Comparing methods with experiment: highest zone-center phonon (calculated without LO-TO splitting)

BiIrS (P213): calculated: PBEsol 330 cm⁻¹; r²SCAN 329 cm⁻¹; PET-OMAD-S (machine-learned potential) 335.7 cm⁻¹ | expt.: 328.8 cm⁻¹ (single crystal, 295 K, Raman)
CsAgF3 (I4/mcm): calculated: PBEsol+U 426 cm⁻¹; r²SCAN 435 cm⁻¹ | expt.: 477 cm⁻¹ (tetragonal distorted perovskite, powder, 300 K, Raman)
15R-SiC (R3m): calculated: Tersoff (force field) 973.8 cm⁻¹; revPBE0 955.7 cm⁻¹; PBE 911.1 cm⁻¹ | expt.: 965 cm⁻¹ (15R, Raman)
CsCuCl3 (P6122): calculated: r²SCAN+rVV10 294 cm⁻¹ | expt.: 292 cm⁻¹ (the highest Raman line between 100 and 320 cm⁻¹, at 9.2 K, by Raman spectroscopy, on a powder)
GdFeO3-type LaTiO3: calculated: PBEsol+U 667 cm⁻¹; r²SCAN+U 655 cm⁻¹ | expt.: 655 cm⁻¹ (300 K, polarized micro-Raman)
Ca11(CN2)2N6 (P42/mnm): calculated: r²SCAN 2090 cm⁻¹ | expt.: 2008 cm⁻¹ (powder, IR absorption)
double perovskite Ba2ZnMoO6: calculated: PBEsol 776.9 cm⁻¹; PBE 737.9 cm⁻¹; r²SCAN 779 cm⁻¹ | expt.: 785 cm⁻¹ (powder, Raman)
C2N2 (Pbca): calculated: r²SCAN+D3(BJ) 2398 cm⁻¹; rVV10 2313 cm⁻¹; HSE06+D3 2493 cm⁻¹ | expt.: 2340 cm⁻¹ (20 K, Raman spectroscopy)
KSeCN (P21/c): calculated: r²SCAN+rVV10 2106 cm⁻¹ | expt.: 2074 cm⁻¹ (powder, Raman)
gamma-Ge3N4: calculated: r²SCAN 853 cm⁻¹; PBEsol 825.6 cm⁻¹; PBE 794.9 cm⁻¹ | expt.: 856 cm⁻¹ (powder, Raman spectroscopy); 854 cm⁻¹ (polycrystal, Raman)
vacancy-ordered double perovskite K2PtBr6 (Fm-3m): calculated: PBE 224.7 cm⁻¹; LDA 248.3 cm⁻¹ | expt.: 251 cm⁻¹ (cubic, powder, infrared and INS)
Cs2PtCl6 (Fm-3m): calculated: r²SCAN 331 cm⁻¹; PBE 317.1 cm⁻¹; PBEsol 334.2 cm⁻¹ | expt.: 335 cm⁻¹ (powder, Raman)
SnGeS3 (P21/c): calculated: r²SCAN+rVV10 423 cm⁻¹ | expt.: 432 cm⁻¹ (single crystal, 4.2 K, unpolarised Raman scattering)
β-SnWO4: calculated: PBEsol 952.5 cm⁻¹; r²SCAN+rVV10 970 cm⁻¹; r²SCAN 972 cm⁻¹ | expt.: 955.8 cm⁻¹ (Raman and infrared spectroscopy)
ilmenite-type CdTiO3: calculated: HSE06 704 cm⁻¹; PBE 657 cm⁻¹; LDA 693 cm⁻¹ | expt.: 694 cm⁻¹ (powder, Raman spectroscopy)
RbCuC2 (P42/mmc): calculated: r²SCAN 1992 cm⁻¹ | expt.: 1949 cm⁻¹ (powder, FT-Raman)